Q: What does PET-OMat-S (machine-learned potential) give for ordered Al0.25In0.75N [P-43m, cubic]?
A: The compression modulus is 135 GPa.

Task: estimate the LDA result for Sc2O3 [R-3c, rhombohedral].
Answer: elastic stiffness coefficient c44 92.44 GPa, VRH Poisson's ratio 0.308, longitudinal sound velocity vl (polycrystalline) 8.819 km/s, speed of sound (shear waves, polycrystal) 4.642 km/s and θD from elastic constants 690.5 K
As measured, Sc2O3 (Ia-3) has a Poisson's ratio of 0.288 (polycrystal, 99.8% dense, ultrasonic pulse-echo), a longitudinal speed of sound of 8.8 km/s (at room temperature, by ultrasonic pulse-echo, on a polycrystal) and a transverse speed of sound of 4.8 km/s (at room temperature, by ultrasonic pulse-echo, on a polycrystal).

Q: What does PBE give for BeCd2ZnSe4 [Pm, monoclinic]?
A: The unit cell dimension a is 6.843 Å, the b-axis lattice constant is 4.093 Å, the c-axis length is 7.098 Å, the ρ is 5.138 g cm⁻³, the mean nearest-neighbour distance is 2.419 Å and the mean separation ⟨d⟩ between zinc and its 4 closest neighbors is 2.537 Å.

Q: What does optB88-vdW give for a neutral tellurium vacancy (site 2 of 4) in ordered W0.25Mo0.75Te2 [Imm2, orthorhombic] (24-atom cell, chemical potentials of the pure elements) (remark: doubtful: it includes the strain energy of another functional's geometry)?
A: The formation enthalpy is 2.91 eV.

Q: What does r²SCAN+D3(BJ) give for BaSe2(010) [C2/c, monoclinic] (thickness t = 7.2 Å)?
A: The VBM depth below vacuum is 3.89 eV.

Task: estimate the PET-OMAD-S (machine-learned potential) result for wurtzite CuCl [P63mc, hexagonal].
Answer: V/N 18.5 Å3/atom
Experiment gives CuCl (P63mc) a volume of 21.25 Å³/atom (diffraction).

Q: What does PBE give for Heusler Ni2MnSn?
A: The net magnetic moment μ is 1.01 μB per atom.
When it is measured, the saturation moment per atom is 1.01 μB (Heusler, 10 K).

Task: estimate the PBE+D3(BJ) result for LiSbTe2(11-20) [R-3m, rhombohedral] (thickness t = 6.4 Å).
Answer: workfunction 4.25 eV

Task: estimate the PBEsol result for a magnesium atom occupying an iron lattice site in Fe2TeSO8F2 [C2, monoclinic] (site fraction 1/4).
Answer: unit cell dimension a 7.592 Å, b-axis lattice constant 7.287 Å, c-axis length 7.522 Å, mean distance between the dopant and its 6 nearest neighbours 2.042 Å and per-atom volume change ΔV/V0 0.062 %

Task: estimate the HSE06 result for Bi4S3Te3 [Cm].
Answer: theoretical bandgap 0.84 eV
Experimentally, Bi2Te1.5S1.5 (alloy, R-3m) has a band gap of 0.2 eV (ARPES at 10-80 K).

Task: estimate the r2SCAN result for ordered Cd0.5Hg0.5Se [Pmn21, orthorhombic].
Answer: V/N 29.2 Å3/atom

Task: estimate the rVV10 result for InGa2As3(100) [I-4m2, tetragonal] (thickness t = 6.2 Å).
Answer: electron affinity 4.60 eV